{"compound": "BeCuGaS3", "space_group": "#9", "method": "GGA-PBEsol", "volume [Å³ per atom]": 16.8}
{"compound": "RbAg3S2", "space_group": "#12", "method": "GGA-PBEsol", "volume [Å³ per atom]": 22.1, "experimental value": "volume = 23.08 Å³/atom (diffraction)"}